Sn3Si4Ge7 (#146) | r²SCANh | calculated widest gap near the Fermi level: 1.173 eV | calculated gap between filled and empty levels: 1.173 eV
Sb2S2Se (#160) | HSE06+D3(BJ) | calculated widest gap near the Fermi level: 0.656 eV | calculated gap between filled and empty levels: 0.656 eV [experiment: Sb2S2Se (alloy, Pnma): band gap 1.42 eV (film, optical transmission)]
Rb2SiS3 (#12), Se incorporated on the S sublattice (site 1 of 3), dopant: Se, 16.7% | HSE06 | calculated widest gap near the Fermi level: 3.628 eV | calculated gap between filled and empty levels: 3.628 eV
chalcopyrite zinc germanium diarsenide | DD-PBE0 | calculated widest gap near the Fermi level: 0.574 eV | calculated gap between filled and empty levels: 0.574 eV [experiment: band gap 1.15 eV (chalcopyrite, at Γ)]
iron trigallide (#136) | CAM-B3LYP | calculated widest gap near the Fermi level: 3.212 eV | calculated gap between filled and empty levels: 3.212 eV
Sn3Ba4O10 (#139), Bi incorporated on the Sn sublattice (site 1 of 2), substituted fraction x = 1/6 | AM05 (remark: doubtful) | calculated widest gap near the Fermi level: 0.614 eV
Lu2Si2O7 (C2/m), Ta substituting for Lu, 1 in 6 | DSH | calculated widest gap near the Fermi level: 4.747 eV | calculated gap between filled and empty levels: 3.366 eV | net spin moment of the cell: 2 μB | largest spin moment on one atom: 1.093 μB [experiment: undoped Lu2Si2O7 (C2/m): optical gap 7.15 eV (10 K, exciton peak in synchrotron VUV luminescence excitation)]
AlWO4 (#12) | LDA | calculated widest gap near the Fermi level: 1.038 eV | calculated gap between filled and empty levels: 1.038 eV
Mg3ZnSn2O8 (Imm2), neutral O vacancy (next to 3 Mg and 1 Sn), 28-atom cell | r2SCAN | calculated widest gap near the Fermi level: 1.862 eV | calculated gap between filled and empty levels: 1.862 eV
YbCsI3 (#62), Br incorporated on the I sublattice (4-fold site), substituted fraction x = 1/24 | DD-r²SCANH (remark: 4f levels left out) | calculated widest gap near the Fermi level: 6.083 eV | calculated gap between filled and empty levels: 6.083 eV
caesium carbonate (#14), N incorporated on the O sublattice (site 1 of 3), substituted fraction x = 1/12 | HSE06 (remark: doubtful) | calculated widest gap near the Fermi level: 3.556 eV
Cd4Hg2S5Se (P3m1), neutral H interstitial, 36-atom cell | r2SCAN | calculated widest gap near the Fermi level: 0.404 eV | calculated gap between filled and empty levels: 0.000 eV